Al4SrNa2Si4O16 (#45); r²SCAN; mean atomic volume: 12.9 Å^3/atom [lab value: volume = 12.84 Å³/atom (diffraction)]
PdLa5Se4 (#87); r²SCAN; mean atomic volume: 28.6 Å^3/atom
Ag3GeO4 (C2); r²SCAN; mean atomic volume: 14.6 Å^3/atom
Sc4BiTe3 (#139); r2SCAN+rVV10; mean atomic volume: 25.6 Å^3/atom
Cr3Si-type SnMo3; r²SCAN; mean atomic volume: 16.5 Å^3/atom
InCu3Te4 (#121); r2SCAN+rVV10; mean atomic volume: 27.0 Å^3/atom
Ti4Sr3RaO12 (#229); r2SCAN+rVV10; mean atomic volume: 12.2 Å^3/atom
Y6Se3S2 (#166); r²SCAN; mean atomic volume: 24.1 Å^3/atom
SrCeN2 (R-3m); r2SCAN+rVV10; mean atomic volume: 17.0 Å^3/atom [lab value: volume = 17.00 Å³/atom (diffraction)]
CdAu2Zr (#225); r²SCAN; mean atomic volume: 19.0 Å^3/atom
YIrGe (Pnma); r2SCAN+rVV10; mean atomic volume: 18.5 Å^3/atom
ordered PbTe0.5Se0.5 (#166); r²SCAN; mean atomic volume: 32.1 Å^3/atom